| Crystal | Symmetry | Case | measured | Method | Result |
|---|---|---|---|---|---|
| GaAlN2 | I4_1/amd, No. 141 | - | - | DFT-PBEsol | density ρ 5.841 g/cm³; average distance from each atom to its closest neighbor 2.036 Å; a 4.135 Å; unit-cell edge length c 8.297 Å; minimum nearest-neighbour distance for Ga 2.068 Å |
| In2AlAs2Sb | Imm2 | - | - | DFT-PBEsol | density ρ 5.149 g/cm³; average distance from each atom to its closest neighbor 2.598 Å; a 4.301 Å; unit-cell edge length b 4.333 Å; unit-cell edge length c 18.28 Å; average As-site bond length (4 nearest neighbors) 2.611 Å |
| HfNiSi | F-43m | - | - | DFT-PBEsol | density ρ 9.413 g/cm³; average distance from each atom to its closest neighbor 2.477 Å; a 5.720 Å; average Ni-site bond length (8 nearest neighbors) 2.477 Å |
| NaCl-type caesium hydride | - | - | density = 3.4 g/cm³ (298 K), a = 6.38 Å (NaCl type (B1)) | DFT-PBEsol | density ρ 3.627 g/cm³; average distance from each atom to its closest neighbor 3.130 Å; a 6.259 Å; average Cs-site bond length (6 nearest neighbors) 3.130 Å |
| SbBiSe2Te | R3m, No. 160 | - | a = 4.16, c = 29.41 Å (powder XRD of crushed crystals) | PBE+D3(BJ) | density ρ 7.094 g/cm³; average distance from each atom to its closest neighbor 2.939 Å; a 4.163 Å; unit-cell edge length c 28.84 Å; average Bi-site bond length (6 nearest neighbors) 3.054 Å |
| Mg2PtLi | P6_3/mmc, No. 194 | - | - | DFT-PBEsol | density ρ 5.954 g/cm³; average distance from each atom to its closest neighbor 2.637 Å; a 4.452 Å; unit-cell edge length c 8.144 Å; average Li-site bond length (3 nearest neighbors) 2.570 Å |
| Al2RuFeO6 | C2/m, No. 12 | - | - | DFT-r2SCAN | density ρ 4.197 g/cm³; average distance from each atom to its closest neighbor 1.876 Å; a 6.180 Å; unit-cell edge length b 5.049 Å; unit-cell edge length c 7.795 Å; lattice angle β of the conventional cell 93.36 deg |
| copper monofluoride (CuF) | I4/mmm, No. 139 | - | - | r2SCAN+D3(BJ) | density ρ 5.990 g/cm³; average distance from each atom to its closest neighbor 2.145 Å; a 3.006 Å; unit-cell edge length c 10.13 Å; mean first-shell distance at the Cu site 2.145 Å |
| germanium(II) iodide (GeI2) | P4_2/mnm, No. 136 | - | - | DFT-PBE | density ρ 4.713 g/cm³; average distance from each atom to its closest neighbor 3.014 Å; a 7.221 Å; unit-cell edge length c 4.412 Å; average Ge-site bond length (6 nearest neighbors) 3.027 Å |
| Heusler MnCo2Ge | - | - | a = 5.75 Å (polycrystal, X-ray diffraction) | DFT-PBE | density ρ 8.658 g/cm³; average distance from each atom to its closest neighbor 2.482 Å; a 5.732 Å; average Mn-site bond length (8 nearest neighbors) 2.482 Å |
| Pb3GeSi6 | R3m, No. 160 | - | - | DFT-PBEsol | density ρ 5.586 g/cm³; average distance from each atom to its closest neighbor 2.469 Å; a 4.145 Å; unit-cell edge length c 51.72 Å; average Pb-site bond length (4 nearest neighbors) 2.638 Å |
| magnesium cobaltite (MgCo2O4) | Pmmn, No. 59 | - | - | DFT-r2SCAN | density ρ 5.162 g/cm³; average distance from each atom to its closest neighbor 1.909 Å; a 5.551 Å; unit-cell edge length b 9.930 Å; unit-cell edge length c 4.813 Å; average Mg-site bond length (6 nearest neighbors) 2.140 Å |
| rock-salt strontium monosulfide | - | - | density = 3.7 g/cm³ (cubic, 288 K), a = 6.02 Å (298 K) | DFT-PBE | density ρ 3.569 g/cm³; average distance from each atom to its closest neighbor 3.031 Å; a 6.062 Å; average S-site bond length (6 nearest neighbors) 3.031 Å |
| TiMnPb2Si2 | C2/m | - | - | DFT-PBEsol | density ρ 8.289 g/cm³; average distance from each atom to its closest neighbor 2.673 Å; a 8.900 Å; unit-cell edge length b 3.546 Å; unit-cell edge length c 7.623 Å; lattice angle β of the conventional cell 107.3 deg |
| Sn2S3Se | Cm, No. 8 | chemically ordered, P3m1 | - | PBE+D3(BJ) | density ρ 4.929 g/cm³; average distance from each atom to its closest neighbor 2.609 Å |
| Pb2ZrNbO6 | P4/mmm, No. 123 | - | - | DFT-PBEsol | density ρ 8.415 g/cm³; average distance from each atom to its closest neighbor 2.198 Å; a 4.093 Å; unit-cell edge length c 8.179 Å; average Nb-site bond length (6 nearest neighbors) 2.027 Å |